Calculated properties

AlAsBN (P-6m2) / PET-OMAD-S+D3(BJ) (machine-learned potential) (remark: doubtful: it relaxed to a cell whose proportions differ from the given one's by over 8%) / average volume per atom 15.6 Å3/atom
B3InN4 (Imm2) / PET-OMat-S+D3(BJ) (machine-learned potential) / average volume per atom 11.6 Å3/atom
O6Pb2SiTi (P4/mmm) / MACE-MPA-0 (machine-learned potential) / average volume per atom 11.6 Å3/atom
HfO4Si (Fmmm), uniaxial strain ∥ [010]: -2.4% / MACE-MPA-0 (machine-learned potential) / average volume per atom 23.8 Å3/atom; vs experiment: unstrained HfO4Si (I41/amd): volume 10.73 Å³/atom (diffraction)
Ge2HfO8Ti (C2/m) / PBEsol / average volume per atom 10.4 Å3/atom
Si4TiV (Amm2), (001) biaxial strain, ε = +1.2% / PBEsol / average volume per atom 13.5 Å3/atom
In3PBi2 (P3m1) / PET-OMat-S (machine-learned potential) / average volume per atom 35.4 Å3/atom
GaIn2O6Sc (R3) / PET-OMat-S (machine-learned potential) / average volume per atom 12.1 Å3/atom
Rb2TaNbO6 (Pmm2) / r2SCAN / average volume per atom 13.5 Å3/atom
cubic perovskite O3PbSn (Pm-3m) / revTPSS / average volume per atom 13.8 Å3/atom; vs experiment: O3PbSn (Fd-3m): volume 15.39 Å³/atom (diffraction)
Fe3Ni5Zn2 (P4/mmm) / PET-OMat-S (machine-learned potential) / average volume per atom 11.6 Å3/atom
Zn3CdSn2O8 (Pm) / PET-OMAD-S+D3(BJ) (machine-learned potential) / average volume per atom 11.8 Å3/atom
AlCa3Cu2V6 (C2/m) / PBE / average volume per atom 18.4 Å3/atom
AlNb2O8Sc (C222), (010) biaxial strain, ε = +2.4% / r2SCAN / average volume per atom 12.5 Å3/atom
diamond-cubic Ge (Fd-3m) / SCAN / average volume per atom 22.8 Å3/atom; vs experiment: volume 22.64 Å³/atom (298 K, diffraction)
Zr3O (R32) / PBEsol / average volume per atom 17.7 Å3/atom; vs experiment: Zr3O (R-3c): volume 17.83 Å³/atom (diffraction)
NbLi (Pm-3m) / PBE / average volume per atom 15.4 Å3/atom
rutile (O2Ti), at a pressure of 12 GPa / GFN1-xTB (tight binding) / average volume per atom 8.6 Å3/atom; vs experiment: O2Ti (P42/mnm) at ambient pressure: volume 10.41 Å³/atom (diffraction)
AlO3Y (R32), uniaxial strain ∥ [0001]: -2% / PBEsol / average volume per atom 11.2 Å3/atom; vs experiment: unstrained AlO3Y (P63/mmc): volume 12.34 Å³/atom (diffraction)
cubic CsPbBr3 (Pm-3m), -1.6% uniaxial strain along [111] / SevenNet-l3i5 (machine-learned potential) / average volume per atom 43.3 Å3/atom; vs experiment: unstrained CsPbBr3 (Pm-3m): volume 40.45 Å³/atom (diffraction)
Ba2SnTiO6 (Fm-3m), +1% uniaxial strain along [001] / MACE-MPA-0 (machine-learned potential) / average volume per atom 13.8 Å3/atom
ordered Sn0.5Ge0.5 (P63mc), at a pressure of 6 GPa / LDA / average volume per atom 25.3 Å3/atom
ordered W0.75Mo0.25Si2 (C2/m), (001) biaxial strain, ε = +1.5% / MACE-MPA-0 (machine-learned potential) / average volume per atom 13.8 Å3/atom
FeGa2Te4 (P-42m), (001) biaxial strain, ε = +1% / SevenNet-0 (machine-learned potential) (remark: not the ground state) / average volume per atom 31.6 Å3/atom
dhcp Fe / r2SCAN+rVV10 (remark: doubtful) / average volume per atom 9.9 Å3/atom; vs experiment: Fe (Im-3m): volume 11.76 Å³/atom (298 K, diffraction)
ordered Si2.5Ge1.5C (I-4m2) / PBEsol / average volume per atom 16.1 Å3/atom
Rb2Cu2Ti2PN3 (Fmm2) / PW91 / average volume per atom 19.1 Å3/atom
Cu3PTe4 (I-42m), -1% biaxial strain in the (100) plane / r2SCAN / average volume per atom 25.4 Å3/atom
Al2Rh (Fm-3m) / PET-OMat-S (machine-learned potential) / average volume per atom 16.9 Å3/atom
LaO4RbTi (I4mm) / MACE-MPA-0 (machine-learned potential) / average volume per atom 17.0 Å3/atom
cubic perovskite LaO3Ti / PBE / average volume per atom 12.4 Å3/atom; vs experiment: volume 12.05 Å³/atom (diffraction)
LaO3Y (P3m1), uniaxial strain ∥ [0001]: -2% / MACE-MPA-0 (machine-learned potential) / average volume per atom 15.0 Å3/atom